Computed values

formula  space group  system  expt.  theory  remark  bulk modulus B [GPa]
VTiGe4  F222, No. 22  -  -  PET-OMat-S (machine-learned potential)  -  122
NbTa2TiO8  Cmmm, No. 65  -  -  MACE-MPA-0 (machine-learned potential)  -  234
RbSr2AsI2  P-6m2  -  -  PET-MAD-S 1.6 (machine-learned potential)  -  22
RuCu  R-3m  -  -  PET-OMAD-S (machine-learned potential)  -  225
wurtzite indium(III) nitride  -  -  bulk modulus 144 GPa (wurtzite, X-ray diffraction)  PBEsol  -  135
AgCuAl2  R3m  -  -  PET-OMat-S (machine-learned potential)  -  101
CsCl-type PdMg  -  -  -  PBE  -  94
MgCd2MnS4  Pm  -  -  MACE-MPA-0 (machine-learned potential)  -  54
LaN (lanthanum mononitride)  Fm-3m, No. 225  in the unit cell of HoN  LaN (rocksalt (B1), Fm-3m): bulk modulus 135 GPa (powder, 300 K, high-pressure XRD)  PET-OMat-S (machine-learned potential)  -  283
ordered KCd0.5Zn0.5Bi  P-6m2, No. 187  -  -  PET-MAD-S 1.6 (machine-learned potential)  -  22
MnAu  Pm-3m, No. 221  -  -  PBEsol  not the ground state  138
L12 trinickel silicide  -  in the unit cell of Ni3Ge  -  PBE  -  156
Sn3Si7  R3m  -  -  GFN1-xTB (tight binding)  -  70
CuCaS2  P4/mmm, No. 123  -  -  WC  -  71
CuAsN2  I-42d, No. 122  -  -  PET-MAD-S 1.6 (machine-learned potential)  -  164
CrTiPb2O6  P4/mmm, No. 123  -  -  SevenNet-l3i5 (machine-learned potential)  -  154
PbSi3C2Ge2  Cmm2  -  -  GFN1-xTB (tight binding)  -  105
PdPtSi  I-4m2, No. 119  -  -  PET-OMat-S (machine-learned potential)  doubtful  172
ordered W0.75Mo0.25Si2  P2/m, No. 10  -  -  PET-MAD-S 1.6 (machine-learned potential)  -  201
Pb2ZrTiO6  R3m  -  PbZr0.5Ti0.5O3 (alloy): bulk modulus 76 GPa (ceramic, sample possibly porous)  PBEsol  -  133
ordered ZrSe0.5Te1.5  P3m1, No. 156  -  -  rVV10  -  33
AlMo  Cmmm, No. 65  -  -  PBEsol  -  188
Ga3AlAs3Sb  Pmm2  -  -  GFN1-xTB (tight binding)  -  59
YScAlN3  P3m1  -  -  PBEsol  -  203